{"compound": "tetragonal Y3PdZn2", "space_group": "P4/mmm", "method": "r²SCAN+SOC", "volume per atom [A^3/atom]": 22.2}
{"compound": "monoclinic Mg2AgGaSe3S", "space_group": "Cm", "method": "SevenNet-l3i5 (machine-learned potential)", "volume per atom [A^3/atom]": 25.4}
{"compound": "tetragonal CaZnGa3", "space_group": "I-4m2", "method": "r²SCAN+D4", "volume per atom [A^3/atom]": 18.8}
{"compound": "orthorhombic CSn2Pb", "space_group": "Pmn2_1", "method": "PBEsol", "volume per atom [A^3/atom]": 25.9}
{"compound": "tetragonal Ag2CuAl", "space_group": "P4mm", "method": "r2SCAN", "volume per atom [A^3/atom]": 15.1}
{"compound": "tetragonal Pt4Ag5", "space_group": "I4/mmm", "method": "r2SCAN", "volume per atom [A^3/atom]": 16.3}
{"compound": "tetragonal ordered Ba0.75Sr0.25RhCoSn2", "space_group": "I4mm", "method": "HSE06", "volume per atom [A^3/atom]": 21.7}
{"compound": "orthorhombic CaZn2Sb2", "space_group": "Amm2", "experiment": "CaZn2Sb2 (P-3m1): volume = 25.50 Å³/atom (diffraction)", "method": "PBEsol", "volume per atom [A^3/atom]": 24.8}
{"compound": "tetragonal Ti12Cu3Ni", "space_group": "I4/mmm", "method": "PBEsol", "volume per atom [A^3/atom]": 15.1}
{"compound": "trigonal La2Pd6Zn", "space_group": "P-3m1", "method": "PBEsol", "volume per atom [A^3/atom]": 18.3}
{"compound": "C54 TiGe2", "experiment": "volume = 15.97 Å³/atom (diffraction)", "method": "MACE-MPA-0 (machine-learned potential)", "volume per atom [A^3/atom]": 16.0}
{"compound": "tetragonal W2Ta5Mo", "space_group": "P4/mmm", "method": "r2SCAN", "volume per atom [A^3/atom]": 17.1}
{"compound": "Ti2Rh6B", "space_group": "Fm-3m", "method": "r2SCAN", "volume per atom [A^3/atom]": 13.4}
{"compound": "cubic MgZrPdZn", "space_group": "F-43m", "method": "PET-OMat-S (machine-learned potential)", "volume per atom [A^3/atom]": 17.6}
{"compound": "monoclinic As2SSe2", "space_group": "C2/m", "method": "PET-OMat-S+D3(BJ) (machine-learned potential)", "volume per atom [A^3/atom]": 21.8}
{"compound": "monoclinic V2Se3SH2", "space_group": "Pm", "method": "optB88-vdW", "volume per atom [A^3/atom]": 15.1}